Calculated properties

Ca3 Cu2 O5 (space group Immm, orthorhombic)
functional: SevenNet-l3i5 (machine-learned potential)
energy of formation: -2.02 eV/atom

Nb4GaS8 (space group F-43m), at 8 GPa
functional: r²SCAN
lattice constant a: 9.774 Å
density: 4.964 g/cm³
mean distance to the nearest neighbour: 2.334 Å
shortest distance from Ga to its first shell of neighbours: 2.240 Å
longest distance from Ga to its first shell of neighbours: 2.240 Å
change in volume: -7.342 %
experiment: Nb4GaS8 (F-43m) at ambient pressure: a = 10.02 Å (X-ray diffraction)

Al2 Co3 Ir2 Pt1 (space group Pmmm, orthorhombic), (001)-plane biaxial strain: +1%, cell clamped out of plane
functional: r²SCAN
mean distance to the nearest neighbour: 2.625 Å
shortest distance from Ir to its first shell of neighbours: 2.606 Å
longest distance from Ir to its first shell of neighbours: 2.751 Å

Ba1 Ca1 Ge1 S4 (space group P2_1/m, monoclinic), uniaxially strained by -2% along [100]
functional: PET-OMat-S (machine-learned potential)
energy relative to the unstrained cell: 1.574 meV/atom
uniaxial stress, positive in tension: -0.951 GPa

Br4 Na2 Pb1 (space group C2/m, monoclinic)
functional: r²SCAN+rVV10
remark: doubtful: it includes the strain energy of another functional's geometry
energy of formation: -1.57 eV/atom

Co4 Cu1 Ta3 (space group Pmmm, orthorhombic)
functional: GGA-PBEsol
density: 13.56 g/cm³
mean distance to the nearest neighbour: 2.538 Å
lattice constant a: 3.396 Å
lattice constant b: 3.864 Å
lattice constant c: 7.861 Å
mean distance from the Co site to its first shell of neighbours: 2.728 Å

Cu4 Rh1 Ta1 (space group F-43m, cubic)
functional: HSE06
energy of formation: -0.12 eV/atom

ordered Sn0.25Si0.75SbS (space group P1, triclinic)
functional: r²SCAN+D3(BJ)
calculated smallest direct gap: 1.092 eV